Computed values

(10-10) GaIn5P6 surface in P31m, trigonal, 12.5 Å slab | PW91 | computed smallest direct gap: 1.169 eV
(100) FeTeS surface in Pmn21, orthorhombic, 3.6 Å slab | LDA+U (remark: doubtful) | computed smallest direct gap: 0.653 eV
(110) zincblende CuCl surface in F-43m, cubic, 7.5 Å slab | LDA | computed smallest direct gap: 1.398 eV; vs experiment: bulk CuCl (F-43m): band gap 3.4 eV
beta-GaSe, ultrathin sheet, number of layers: 3 | HSE06@PBE | computed smallest direct gap: 2.028 eV; vs experiment: bulk GaSe (P63/mmc): smallest direct gap 1.97 eV (powder, diffuse reflectance)
(11-20) GaInPSb surface in P3m1, trigonal, 8.5 Å slab | PBE | computed smallest direct gap: 0.926 eV
wurtzite AlN in P63mc, (11-20) surface, 4.7 Å film | PBE | computed smallest direct gap: 2.025 eV; vs experiment: bulk AlN (P63mc): band gap 6.0 eV (direct)
HfTiO4 in P2/c | HSEsol | computed smallest direct gap: 4.478 eV
SnGeS2Se2 in Pm, monoclinic | LDA (remark: doubtful: the gap is so narrow that the bands may be crossed or inverted) | computed smallest direct gap: 0.206 eV
(10-10) wurtzite ZnO surface, 5.7 Å slab | HSE06@PBE | computed smallest direct gap: 2.994 eV; vs experiment: bulk ZnO (hexagonal, P63mc): band gap 3.35 eV
Al2GeSiO7 in Cm, (010) surface, 11.8 Å film | PBE0@PBE | computed smallest direct gap: 5.690 eV
CsTlClBr in P4mm, (110) surface, 3.4 Å film | HSE06@PBE | computed smallest direct gap: 4.121 eV
Bi4S3Se3 in C2/m, sheet, 1 layer | HSE06@PBE | computed smallest direct gap: 1.759 eV